First-principles data

We ran r²SCAN on a neutral Ti vacancy (site 2 of 5) in HfTi7C2N2 in Pmm2 (36-atom cell, from the pure elements) and found that its formation energy is 4.05 eV.
We ran vdW-DF-cx on the (010) surface of RuIrCo3 in Imm2 (5.3 Å film) and found that its net magnetic moment is 0.74 μB per atom.
We ran r²SCAN+rVV10 on the (001) facet of S3 Sn1 Sr2 in C2/c (4.0 Å slab) and found that its electron affinity is 2.85 eV.
When Ga1 P1 in P42/mnm is calculated with HSE12, the calculated smallest direct gap is 2.372 eV. Measurements on Ga1 P1 (phase not stated) find a smallest direct gap of 2.77 eV (4 K).
When the (11-20) facet of Li1 O1 in P-6m2 (4.7 Å slab) is calculated with HSE06, the calculated band gap is 3.44 eV. In the lab, bulk Li1 O1 (P63/mmc) shows an optical gap of 3.0 eV (powder, 295 K, UV/Vis diffuse reflectance).
When the (110) facet of Al1 Ru2 W1 in P4/mmm (6.3 Å slab) is calculated with vdW-DF2, the work function is 4.69 eV.
When Ca4Ru2CoIrSn8 in Cm is calculated with PBEsol, the volume is 21.5 Å³ per atom.
When Al substituting for Fe (next to 8 Fe) in Fe6Co2PtNi in P4mm (16.7% Al) is calculated with r²SCAN, the density of states within about 0.4 eV of the Fermi level is 0.600 states/eV per atom, the spin polarisation near the Fermi level is -52.23 %, the net spin moment of the cell is 18.14 μB and the largest spin moment on one atom is 3.095 μB.
When the point defect Sn_Ta (site 2 of 3) in Rh1 Ta5 in P4/mmm (1 of 20 replaced) is calculated with TM, the density of states within about 0.4 eV of the Fermi level is 0.799 states/eV per atom.
We ran r²SCAN on the (010) facet of O3 Ti1 Zn1 in Cmc21 (20.5 Å slab) and found that its ionization potential is 6.47 eV.
When the (010) surface of Ag2CdSiSeTe3 in Cm (8.8 Å film) is calculated with PBEsol, the ionization potential is 5.32 eV.
We ran HSE06 on the point defect Zr_Ir in B2 IrAl in Pm-3m (1 of 16 replaced) and found that its substitution energy is 3.88 eV.
When the neutral point defect Sc_i in Cu1 In1 Sc1 in P63/mmc (periodic cell with 36 atoms) is calculated with HSE06, the density of states within about 0.4 eV of the Fermi level is 0.490 states/eV per atom.
We ran r²SCAN+D3(BJ)-ATM on Nb3Ge in Cmcm and found that its volume is 16.9 Å³ per atom. Experiment gives Nb3Ge (Pm-3n) a volume of 17.25 Å³/atom (diffraction).
When the (010) facet of Nb1 Rb1 S3 in Cmc21 (12.1 Å slab) is calculated with GAM (remark: doubtful: so small a gap may close between the k-points), the calculated band gap is 0.02 eV.
When the point defect O_S (6-fold site) in S4 V3 in P63/m (1 of 16 replaced) is calculated with r²SCAN, the lattice constant a is 9.013 Å, the lattice constant c is 3.198 Å, the mean distance from the doped site to its 6 nearest neighbours is 2.287 Å and the change in volume per atom is -2.755 %.
When B4 In1 P5 in Cm is calculated with PBEsol, the density of states within about 0.4 eV of the Fermi level is 0.119 states/eV per atom.
We ran PET-OMAD-S (machine-learned potential) on Al1 As3 B1 Ga1 in Cm and found that its bulk modulus is 82 GPa.
We ran PET-OMat-S (machine-learned potential) on the point defect Na_Sr in Ga1 Si1 Sr1 in I41md (1 of 10 replaced) and found that its substitution energy is 1.50 eV.
We ran r²SCAN+D3(BJ) on the point defect Pb_Sb in As1 S3 Sb1 in Pnma (1 of 8 replaced) and found that its mean distance from the doped site to its 3 nearest neighbours is 2.846 Å.
When Nb1 Pd1 in C2/m is calculated with r²SCAN, the calculated band gap is 0.00 eV.
We ran r²SCAN+SOC on the point defect Cu_Zn (6-fold site) in Ca3 Pt1 Zn8 in R-3m (1 of 32 replaced) and found that its density of states within about 0.4 eV of the Fermi level is 0.408 states/eV per atom.
When the neutral point defect Bi_Y in Bi1 La1 Te1 Y1 in R3m (periodic cell with 52 atoms) is calculated with r²SCAN, the mean outward shift of the defect site's first shell of neighbours is 0.160 Å and the largest shift of a host atom is 0.323 Å.
We ran HISS on the neutral point defect O_i in Ge1 I1 La1 in P-3m1 (periodic cell with 24 atoms) and found that its density of states within about 0.4 eV of the Fermi level is 0.177 states/eV per atom.